First-principles data

CdSeTe(201) (P213, No. 198)
functional: r2SCAN+rVV10
surface energy σ: 0.4 J/m2

In2KNaO4 (R-3m, No. 166), wavelength: 248, thickness: 2000, diameter: 50, bias: 3, gap: HSE06, bands: semilocal
functional: HSE06, with r2SCAN's spin-orbit correction
theoretical photodiode Eg: 3.68 eV

HfN2Zr (R-3m, No. 166)
functional: r2SCAN with the coupling to phonons
linear specific heat coefficient at the r2SCAN level: 5.47 mJ/(mol K²)

La4NO3(310) (Pm-3m, No. 221)
functional: r²SCAN
surface energy σ: 1.1 J/m2

AsNdSe (P21/m, No. 11)
functional: r2SCAN+rVV10
average volume per atom: 24 Å³/atom

DyGaSn (Cmcm, No. 63)
functional: r²SCAN
formation energy per atom: -0.6 eV per atom

GeSb2 (P-3m1, No. 164)
functional: G₀W₀@r2SCAN
G0W0 electron lifetime at 2 eV: 11.3 fs
electron λ_inel (2 eV, G₀W₀): 17.2 nm
electron λ_inel (5 eV, G₀W₀): 3.7 nm
hot-hole lifetime at 2 eV (G0W0): 9.6 fs
inelastic mean free path (IMFP) of 2 eV holes from G₀W₀: 11.3 nm

LiNb3O8 (C2/c, No. 15)
functional: HSE06
total magnetic moment per atom: 0.0 μ_B/atom

AlHg2KTe4(01-12) (P3121, No. 152)
functional: r²SCAN
surface energy σ: 0.2 J/m2

O13Sc6Ti2 (Cm, No. 8)
functional: r²SCAN
B0: 160 GPa

BaO6PbTi2 (I4mm, No. 107)
functional: HSE06
theoretical electronic band gap: 3.2 eV

MgN4Ti3 (Pm-3m, No. 221)
functional: r2SCAN, from the Fermi surface
average Drude plasma frequency: 5.58 eV

Al3FeO6 (R3, No. 146), temperature: 300
functional: HSE06
Γ_4ph/Γ_total of heat-carrying modes (300 K, BTE, HSE06): 2.8 %
Λ at κ_cum/κL = 0.5 (HSE06 phonon BTE, 300 K): 66.4 nm

CuO3Tb (Pnma, No. 62)
functional: r2SCAN+U
remark: 4f levels left out
theoretical offset of the absorption edge above Eg: 0.16 eV
birefringence (λ = 589 nm): 0.212
RI at 589 nm: 2.20

Si2W (C222, No. 21)
functional: r2SCAN's bands fitted to HSE06's (with spin-orbit coupling)
HSE06+SOC band gap of the bands used (negative for band overlap): -0.05 eV

O5Ti3 (C2/m, No. 12)
functional: r2SCAN+U
average volume per atom: 11 Å³/atom
measured: O5Ti3 (Cmcm): volume = 10.77 Å³/atom (diffraction)

Mo2NO3 (P21, No. 4)
functional: r²SCAN
total magnetic moment per atom: 0.0 μ_B/atom

HI2K (Immm, No. 71)
functional: r2SCANh
remark: with spin-orbit coupling
formation energy ΔEcp relative to the most competing phases: 52 meV atom⁻¹

GaAl3S6 (P1)
functional: Meep, on r2SCAN with the gap of HSE06
WGP ER (λ = 193 nm): 39.3 dB
WGP transmission T (λ = 193 nm): 16 %

O6PbRa2Ti (P4mm, No. 99)
functional: r²SCAN
electron density-of-states effective mass: 0.44 m_0
hole DOS mass: 4.48 m_0
closest approach in energy of the next band to the lowest conduction band in the vicinity of the CBM: 2.70 eV
lightest principal electron mass: 0.38 m_0
heaviest principal electron mass: 0.64 m_0
magnitude of the exchange splitting of the conduction band edge: 0.00 eV

Ba2Pd (P42/mnm, No. 136)
functional: r²SCAN
formation energy per atom: -0.5 eV per atom

Cs3In5F12 (P-4m2), no spin
functional: r2SCAN+rVV10
density: 5.02 g cm⁻³
cohesive energy (E_coh): 3.92 eV per atom

Bi3LuO6 (R3, No. 146)
functional: HSE06
theoretical minimum direct band gap: 3.43 eV

AlSi2C2N (P63mc)
functional: r²SCAN
density: 3.24 g cm⁻³
formation energy ΔEcp relative to the most competing phases: 35 meV atom⁻¹
cohesive energy (E_coh): 6.20 eV per atom